{"formula": "Al1 Ru1 S6 Sr2", "sg": "#225", "xc": "DFT-PBEsol", "cell volume per atom [Å³/atom]": 20.3}
{"formula": "α-Sr2VO4", "sg": "I4/mmm", "case": "-0.75% biaxial strain in the (001) plane", "xc": "DFT-r2SCAN", "cell volume per atom [Å³/atom]": 13.0, "lab value": "unstrained Sr2VO4 (I4/mmm): volume 13.22 Å³/atom (diffraction)"}
{"formula": "Cu2 Fe1 Ga1 O4", "sg": "#187", "xc": "DFT-r2SCAN", "cell volume per atom [Å³/atom]": 11.1}
{"formula": "Hg1 Mg1 Se4 Sn2", "sg": "#74", "case": "Imma order with 46% unlike pairs", "xc": "PET-OMat-S (machine-learned potential)", "cell volume per atom [Å³/atom]": 25.4}
{"formula": "Al2 As3 In3 N2", "sg": "#44", "xc": "DFT-r2SCAN", "cell volume per atom [Å³/atom]": 20.3}
{"formula": "C1 S2", "sg": "#62", "case": "at 0.5 GPa", "xc": "PBEsol+D3(BJ)", "cell volume per atom [Å³/atom]": 22.1}
{"formula": "Cr2NiCu", "sg": "P4/mmm", "xc": "DFT (LDA)", "cell volume per atom [Å³/atom]": 10.6}
{"formula": "AgGaTe2", "sg": "I-42d", "case": "+0.5% uniaxial strain along [110]", "xc": "DFT-PBEsol", "cell volume per atom [Å³/atom]": 29.9, "lab value": "unstrained AgGaTe2 (I-42d): volume 29.51 Å³/atom (diffraction)"}
{"formula": "Cu2HfSSe2", "sg": "C2/m", "xc": "WC", "cell volume per atom [Å³/atom]": 19.6}
{"formula": "alpha-rhombohedral B", "xc": "DFT-HSE06", "cell volume per atom [Å³/atom]": 7.2, "lab value": "volume 7.32 Å³/atom (diffraction)"}
{"formula": "CsLi2Br3", "sg": "P-4m2", "xc": "DFT-HSE06", "cell volume per atom [Å³/atom]": 30.4}
{"formula": "NaLiZnTe2", "sg": "P3m1", "xc": "DFT-r2SCAN", "cell volume per atom [Å³/atom]": 26.2}
{"formula": "Ca1 Cu3 Ge3 O12 Si1", "sg": "#148", "xc": "DFT-PBEsol", "cell volume per atom [Å³/atom]": 9.2}
{"formula": "O1 Sc1 Se1", "sg": "#2", "xc": "DFT-PBEsol", "cell volume per atom [Å³/atom]": 16.7}
{"formula": "Au2 Ga1 Sn2", "sg": "#36", "case": "-2.4% uniaxial strain along [010]", "xc": "DFT-HSE06", "cell volume per atom [Å³/atom]": 24.1}
{"formula": "Al3 C2 Hf1 N2", "sg": "#12", "xc": "HISS", "cell volume per atom [Å³/atom]": 10.1}